| formula | space group | system | theory | remark | calculated energy band gap [eV] | expt. |
|---|---|---|---|---|---|---|
| Sr6SnSiO2 | P4/mmm, #123 | 2 + 2 superlattice | PBEsol0 | doubtful: differences from other cells or methods may come from unequal k-meshes, smearings or other settings | 0.74 | - |
| PbSnSe2 | - | 2D form, two layers, parallel, Pb over Sn | HSE06 | - | 0.00 | - |
| CoInSn | P4/nbm | 2 + 2 superlattice | HSE06 | - | 0.00 | - |
| SmCoGe | P4/nmm, #129 | - | PBEsol | - | 0.00 | - |
| CaZnP | C2/m | - | HSE06 | - | 1.24 | - |
| PtAuIn3 | P2/m, #10 | 1 + 1 superlattice | LDA (VWN) | - | 0.00 | - |
| ScInTeSe | Pm, #6 | 1 + 1 superlattice | HSE06 | - | 0.67 | - |
| ordered Zr0.5Ti0.5O2 | Pmmm, #47 | 1 + 1 superlattice | DD-RSH-CAM+SOC | - | 4.51 | Zr0.5Ti0.5O2 (alloy, Pbcn): band gap 3.65 eV (diffuse reflectance at room temperature) |